DFT results

monoclinic Y₃Sc₂Al₃N₈ in Cm
functional: HSEsol
calculated smallest valence-to-conduction band gap at the same k-point: 2.386 eV

Cr₂F₃Cl₃, two-dimensional crystal
functional: r²SCAN
max. atomic spin moment m_s: 2.869 μB

Nb₅S₈, two-dimensional crystal, strained +0.8% along both in-plane axes
functional: PBE
remark: doubtful
density of electronic states g(E) within roughly 0.2 eV on either side of the Fermi level: 0.378 states/eV per atom

trigonal ordered MoSe₁.₅Te₀.₅ in P3m1, +1.6% biaxial strain parallel to (0001), zero out-of-plane strain
functional: rev-vdW-DF2
mean nearest-neighbour distance: 2.587 Å
minimum distance from Mo to its nearest neighbors: 2.554 Å
distance from molybdenum to the furthest atom in its first coordination sphere: 2.722 Å

cubic SrSnNbTiO₆ in F-43m
functional: MACE-MPA-0 (machine-learned potential)
average volume per atom: 13.1 Å^3/atom

calcite calcium carbonate, (0001)-plane biaxial strain: -0.8%
functional: PBEsol
conduction-band effective mass: 1.82 m₀

orthorhombic AuAg₂Sb₂ in Aea2
functional: PET-OMAD-S (machine-learned potential)
ΔE_f: 0.13 eV/atom

monoclinic CoPtSi₂ in Pm, under 3 GPa pressure
functional: PBEsol
a: 5.228 Å
lattice constant b: 3.378 Å
c-axis lattice parameter: 11.70 Å
ρ: 9.967 g/cm3
mean nearest-neighbour distance: 2.295 Å
minimum distance from Pt to its nearest neighbors: 2.383 Å

rhombohedral ordered Ta₀.₂Nb₀.₈C in R-3m
functional: PET-OMAD-S (machine-learned potential)
average volume per atom: 11.0 Å^3/atom

HfPtS4 in P2/m, +0.8% biaxial strain in the (001) plane
functional: GLLB-SC
hole conductivity effective mass (directional harmonic mean): 0.577 m₀

MgCoMn3O8 in R-3m
functional: PBE+U
magnetization M: 0.92 μB per atom

cubic MnAu in Pm-3m
functional: LDA
remark: not the ground state
ΔE_f: 0.22 eV/atom

trigonal TiSnTaS₆ in P3m1
functional: LDA
density of electronic states g(E) within roughly 0.2 eV on either side of the Fermi level: 0.283 states/eV per atom

tetragonal ordered Ba₀.₅Ca₀.₅HfO₃ in P4/mmm
functional: PBEsol
ΔE_f: -3.34 eV/atom

MgZnPI in P3m1, +1.6% biaxial strain in the (0001) plane, other dimensions held
functional: PET-OMat-S (machine-learned potential)
energy difference ΔE with respect to the unstrained lattice: 4.220 meV per atom
mean in-plane stress σ_∥ (positive = tensile): 1.384 GPa

delafossite YCuO2 in R-3m, +1% uniaxial strain along [0001]
functional: PBEsol
remark: without LO-TO splitting
maximum zone-center phonon frequency (no LO-TO splitting): 664 cm⁻¹

Ba2YInSe5 in Cmc21
functional: PBEsol
hole conductivity effective mass (directional harmonic mean): 0.455 m₀

trigonal WSSe in P-3m1, [1-100]–[11-20] shear strain: +1.5%
functional: GFN1-xTB (tight binding)
energy difference ΔE with respect to the unstrained lattice: 1.034 meV per atom
shear stress σ_s: 1.225 GPa

trigonal Sr₃SiS in P3m1
functional: LDA
calculated E_gap: 0.27 eV

FeSi-type OsSi in P213, +1% biaxial strain in the (111) plane
functional: PBE
average volume per atom: 13.9 Å^3/atom
measured: unstrained OsSi (P213): volume = 13.22 Å³/atom (diffraction)

cubic CoPb in Pm-3m
functional: LDA
K_0: 122 GPa

trigonal TiYO₃ in P3m1
functional: revPBE
magnetization M: 0.20 μB per atom
measured: TiYO3 (Pnma): net moment = 0.168 μB/atom (in a field of 7 T along the easy axis, at 5 K, by SQUID magnetometry, on a single crystal)

orthorhombic GaAlBP₃ in C222₁, [010]–[001] shear strain: +4.5%
functional: PBE
conduction-band effective mass: 0.35 m₀

MnFeBr4, sheet, +2% uniaxial strain in its plane, at right angles to a shortest lattice vector
functional: RPBE
remark: doubtful: it includes the strain energy of another functional's geometry
energy difference ΔE with respect to the unstrained lattice: -6.024 meV per atom

orthorhombic ordered Ga₀.₇₅Al₀.₂₅P in Pmm2, uniaxial strain ∥ [001]: -2%
functional: GFN1-xTB (tight binding)
energy difference ΔE with respect to the unstrained lattice: 1.876 meV per atom
uniaxial stress (tension positive): -1.343 GPa

MgCdZn2O4 in Pm, +2% uniaxial strain along [001]
functional: LDA
hole conductivity effective mass (directional harmonic mean): 0.530 m₀
energy difference ΔE with respect to the unstrained lattice: 1.558 meV per atom
uniaxial stress (tension positive): 2.099 GPa

monoclinic ZrMoCl₄ in P2/m, fixed VMoCl₄ cell
functional: rev-vdW-DF2
density of electronic states g(E) within roughly 0.2 eV on either side of the Fermi level: 0.314 states/eV per atom

trigonal ordered Cd₀.₂₅Zn₀.₇₅S₀.₆₂₅Se₀.₃₇₅ in P3m1, (11-20)-plane biaxial strain: +1.5%
functional: Stillinger-Weber (force field)
average volume per atom: 22.4 Å^3/atom

Pb2Zn2SeSTe2 in P3m1
functional: PBEsol
average volume per atom: 32.1 Å^3/atom

orthorhombic TiGeSi₂O₈ in Immm, (100)-plane biaxial strain: +2%
functional: rigid-ion Morse (force field)
average volume per atom: 9.4 Å^3/atom

tetragonal Hg₂SnSe₄ in I-4, (001)-plane biaxial strain: -2%
functional: LDA
a: 5.614 Å
c-axis lattice parameter: 11.68 Å
ρ: 7.540 g/cm3
mean nearest-neighbour distance: 2.575 Å
minimum distance from Se to its nearest neighbors: 2.548 Å
distance from selenium to the furthest atom in its first coordination sphere: 2.646 Å
measured: unstrained Hg2SnSe4 (thiogallate (defect chalcopyrite), I-4): a = 5.779 Å, density = 7.03 g/cm³ (directly measured density)

orthorhombic BC₂N in Pmm2
functional: PBE
ΔE_f: -0.16 eV/atom